Calculated properties

Compound	Space group	Functional	Volume [Å³ per atom]	lab value
Nb2O5Ti	P-1, No. 2	r²SCAN+U	12.5	-
MgO6RuY2	P2_1/m, No. 11	DFT (r2SCAN)	12.1	-
Ag2NbTaTe5	P-1, No. 2	r²SCAN+rVV10	25.8	-
AuPdV	C2/m, No. 12	DFT (r2SCAN)	15.4	-
Zn2GaMoN4	Pmn21	DFT (r2SCAN)	12.1	-
perovskite strontium germanate	-	DFT (r2SCAN)	11.0	SrGeO3 (C2/c): volume 15.91 Å³/atom (293 K, diffraction)
Li6SiTi	P4/nmm, No. 129	DFT (r2SCAN)	19.1	-
germanium telluride (GeTe)	R3m, No. 160	vdW-DF-cx	36.0	GeTe (Fm-3m): volume 26.81 Å³/atom (diffraction)